Formula & Symmetry & Functional & Index of refraction (n) & Optical anisotropy Δn & observed \\
\hline
fergusonite NdNbO$_{4}$ & - & r2SCAN, of the electrons alone, at long wavelengths & 2.098 & 0.102 & - \\
Mg(SCN)2 & C2/m & r2SCAN, of the electrons alone, at long wavelengths & 1.750 & 0.422 & - \\
PbP$_{2}$O$_{6}$ & P2$_{1}$/c & r2SCAN, of the electrons alone, at long wavelengths & 1.736 & 0.023 & PbP2O6 (amorphous): refractive index = 1.772 (at 546.06 nm, melt-quenched glass) \\
wolframite-type MgWO4 & P2/c & r2SCAN, of the electrons alone, at long wavelengths & 2.025 & 0.211 & refractive index = 2.2027 (at 633 nm, greatest principal value, prism coupler) \\
Ba$_{4}$O$_{3}$(O$_{2}$) & I4mm & r2SCAN, of the electrons alone, at long wavelengths & 1.950 & 0.053 & - \\
RbNaMo$_{3}$O$_{10}$ & Pnma & r2SCAN, of the electrons alone, at long wavelengths & 1.875 & 0.266 & - \\
ZnV$_{2}$MoO$_{9}$ & P4/n & r2SCAN, of the electrons alone, at long wavelengths & 2.125 & 0.364 & - \\
Rb$_{3}$LuGe$_{3}$O$_{9}$ & C2 & r2SCAN, of the electrons alone, at long wavelengths & 1.656 & 0.013 & - \\
zircon-type YAsO$_{4}$ & - & r2SCAN, of the electrons alone, at long wavelengths & 1.828 & 0.116 & - \\
TiGeO4 & P2/c & r2SCAN, of the electrons alone, at long wavelengths & 2.345 & 0.122 & - \\
VO$_{2}$(ClO$_{2}$) & C2 & r2SCAN, of the electrons alone, at long wavelengths & 2.106 & 0.563 & - \\
SbBO$_{3}$ & P2$_{1}$/c & PBEsol, of the electrons alone, at long wavelengths & 1.953 & 0.336 & - \\
SrNb2O6 & P21/c & r2SCAN, of the electrons alone, at long wavelengths & 2.172 & 0.178 & - \\
Ac$_{3}$O$_{4}$Br & Cm & r2SCAN, of the electrons alone, at long wavelengths & 1.965 & 0.058 & - \\
BaSrTi$_{2}$O$_{6}$ & Pmm2 & r2SCAN, of the electrons alone, at long wavelengths & 2.323 & 0.085 & Ba0.5Sr0.5TiO3 (alloy, Pm-3m): refractive index = 2.37 (film, at 600 nm, 298 K) \\
Na$_{2}$HgSnS$_{4}$ & I-42m & r2SCAN, of the electrons alone, at long wavelengths & 2.155 & 0.307 & - \\
NaGa(SO$_{4}$)$_{2}$ & C2/m & r2SCAN, of the electrons alone, at long wavelengths & 1.594 & 0.052 & - \\
LiZnAs & P4/nmm & r2SCAN, of the electrons alone, at long wavelengths & 3.194 & 0.473 & - \\
Na$_{3}$LiBe$_{2}$F$_{8}$ & P2$_{1}$/c & r2SCAN, of the electrons alone, at long wavelengths & 1.360 & 0.001 & - \\
PbLu2S4 & Pnma & r2SCAN, of the electrons alone, at long wavelengths & 2.703 & 0.016 & - \\
LiZn4P3 & R3m & r2SCAN, of the electrons alone, at long wavelengths & 3.373 & 0.049 & - \\
Rb$_{2}$ScNpO$_{6}$ & Fm-3m & r2SCAN, of the electrons alone, at long wavelengths & 2.215 & 0.000 & - \\
PbSc2Br6Cl2 & P2 & r2SCAN, of the electrons alone, at long wavelengths & 1.987 & 0.144 & - \\
Li$_{2}$MgSiO$_{4}$ & I-4 & HSE06, of the electrons alone, at long wavelengths & 1.593 & 0.012 & - \\
BiSbS$_{3}$ & P2$_{1}$/m & r2SCAN, of the electrons alone, at long wavelengths & 3.175 & 0.717 & - \\
Sr3O2(O2) & Cm & r2SCAN, of the electrons alone, at long wavelengths & 1.844 & 0.078 & - \\
low-pressure Mg$_{3}$BN$_{3}$ & - & r2SCAN, of the electrons alone, at long wavelengths & 1.958 & 0.222 & - \\
Li$_{3}$TlF$_{6}$ & R3 & r2SCAN, of the electrons alone, at long wavelengths & 1.547 & 0.020 & - \\
HgMoO$_{4}$ & C2/c & r2SCAN, of the electrons alone, at long wavelengths & 2.230 & 0.342 & - \\
KCuAu$_{2}$S$_{2}$ & P2$_{1}$/m & r2SCAN, of the electrons alone & 2.408 & 0.569 & - \\
Ba$_{7}$B$_{16}$O$_{31}$ & P1 & r2SCAN, of the electrons alone, at long wavelengths & 1.622 & 0.147 & - \\
BaLa2O4 & Pnma & r2SCAN, of the electrons alone, at long wavelengths & 2.055 & 0.041 & - \\